Computed values

formula & symmetry & functional & calculated bandgap energy [eV] & experiment \\
\hline
Cd2Ga2O5 & R3m & an optimally tuned hybrid with spin-orbit coupling & 1.89 & - \\
CaAu2P4 & Fddd & QSGW & 0.62 & - \\
Ti2NbC3 & Pnma & DFT (r2SCAN) & 0.00 & - \\
Sr3(AsO4)2 & R-3m & DD-r2SCANH with spin-orbit coupling & 8.02 & - \\
Cu3Au-type Pt3In & - & DFT (r2SCAN) & 0.00 & band gap 0 eV (Cu3Au type, a metal, no gap) \\
HgZn7P8Se8S16 & C2 & hybrid DFT (HSE06) & 2.52 & - \\
GeAs2Te4 & R-3m & hybrid DFT (HSE06) & 0.48 & - \\
Y15CrO16(O2)8 & Cm & hybrid DFT (HSE06) & 4.39 & - \\
Ba3Se2O9 & P63/mmc & G0W0 with spin-orbit coupling & 4.81 & - \\
CdAs2O6 & P-31m & DFT (r2SCAN) & 2.98 & - \\
Sr2CaWO6 & P21/c & r2SCAN+U & 3.70 & band gap 3.6 eV (powder, diffuse reflectance) \\
Ba4Cr2WMoO12 & R-3m & DFT (r2SCAN) & 0.00 & - \\